Simulation summary

Within PBEsol+DMFT, NiSe2 in C2/m (+3.6% biaxial strain in the (001) plane, other dimensions held) is found to have a largest persistent d-electron local moment in the paramagnet of 0.231 Bohr magnetons, a max. d-shell μ_inst of 1.100 Bohr magnetons and a mass enhancement m*/m of 1.332.

Within GGA-PBEsol, HfZr3Co4Pt4In4 in P-43m is found to have a volume of 16.4 Å3/atom.

Within HSE, Sr2CoN2O8 in C2/m is found to have a ρ of 3.809 g/cm3, a mean nearest-neighbour (NN) spacing of 1.597 angstrom, a cell parameter a of 11.47 angstrom, a lattice parameter b of 4.840 angstrom, a lattice parameter c of 6.297 angstrom and a cell angle beta (conventional cell) of 103.3 deg.

CuGe2P3 in Cc was studied in optB88-vdW (remark: doubtful: it includes the strain energy of another functional's geometry), where its heat of formation equals -0.09 eV per atom.

Pb2MgMoO6 in C2/m was studied in PET-OMat-S (machine-learned potential) (remark: without LO-TO splitting), where its top zone-centre optical mode equals 739 1/cm.

KCuIn2Se4 in I-42m was studied in LDA (remark: doubtful: it includes the strain energy of another functional's geometry), where its heat of formation equals -0.50 eV per atom.

Within MACE-MPA-0 (machine-learned potential), MgMn3SeSTe2 in Cm is found to have a shear modulus (VRH average) of 15.48 GPa, a Young's modulus E in the Hill approximation of 41.68 GPa, a Voigt-Reuss-Hill Poisson ratio ν_VRH of 0.346, a longitudinal sound speed in the polycrystalline material of 4.047 km s⁻¹, an isotropic aggregate V_S of 1.962 km s⁻¹ and a Debye temperature from elastic wave velocities of 214.5 K.

Within RPA@r2SCAN, TiRu2Pt in P4/mmm (remark: doubtful: it includes the strain energy of another functional's geometry) is found to have a heat of formation of -0.47 eV per atom.

C9H4Cl3IO in P-1 (at 6 GPa) was studied in r2SCAN+D3(BJ), where its cell parameter a equals 3.699 angstrom, its lattice parameter b equals 9.577 angstrom, its lattice parameter c equals 12.59 angstrom, its ρ equals 2.829 g/cm3, its mean nearest-neighbour (NN) spacing equals 1.327 angstrom and its shortest center-to-vertex distance in the Cl coordination polyhedron equals 1.705 angstrom. Experiment gives C9H4Cl3IO (P-1) a = 4.266, b = 10.494, c = 13.381 Å (single crystal, 296 K, single-crystal X-ray diffraction, on the paper's own axes).

Within HSE, Pb5SnSe4Te2 in Pm is found to have a density of electronic states g(E) within roughly 0.4 eV on either side of the Fermi level of 0.182 states/eV per atom.

TlUF6 in R-3 was studied in SevenNet-0 (machine-learned potential), where its stiffness matrix element C44 equals 3.13 GPa, its Voigt-Reuss-Hill Poisson ratio ν_VRH equals 0.332, its longitudinal sound speed in the polycrystalline material equals 1.843 km s⁻¹, its isotropic aggregate V_S equals 0.924 km s⁻¹ and its Debye temperature from elastic wave velocities equals 115.9 K.

Within GGA-PBEsol, Ta2TiCo9 in R3m is found to have a volume of 11.4 Å3/atom.

Within rVV10, C12H24N2S2 in P-1 is found to have a volume of 8.7 Å3/atom.

Within HSE, Na3NiO2 in P42/mnm (spins alternating (001) planes) (remark: doubtful: it includes the strain energy of another functional's geometry) is found to have a total energy relative to the FM-initialised calculation of 0.18 meV per Ni atom.

Within PET-OMat-S (machine-learned potential), FePbTeO6 in P312 (remark: doubtful: it relaxed to a cell whose proportions differ from the given one's by over 8%) is found to have a shear modulus (VRH average) of 48.80 GPa, a Young's modulus E in the Hill approximation of 124.0 GPa, a stiffness matrix element C11 of 196.5 GPa, a stiffness matrix element C12 of 83.57 GPa, a stiffness matrix element C13 of 51.57 GPa and a stiffness matrix element C33 of 101.6 GPa.

Sb4Te3 in R-3m (-4.5% uniaxial strain along [11-20]) was studied in r²SCAN (remark: doubtful), where its lattice parameter c equals 45.05 angstrom. In the lab, unstrained Sb4Te3 (laitakarite type, R-3m) shows a = 4.26, c = 41.55 Å.